Calculated properties

Crystal	Symmetry	experiment	Theory	Result
chalcopyrite ZnGeAs2	-	density 5.32 g/cm³ (chalcopyrite)	r2SCAN meta-GGA	density 5.30 g/cm³; energy above competing phases -61 meV/atom; cohesive energy 2.99 eV/atom
Ti5Si3	I4/mcm	Ti5Si3 (P63/mcm): shear modulus 96 GPa (single crystal, Hill average of elastic constants measured by resonance), Young's modulus 235 GPa (polycrystal, nanoindentation at 50 mN)	r2SCAN meta-GGA	shear modulus 81.7 GPa; Young's modulus 207 GPa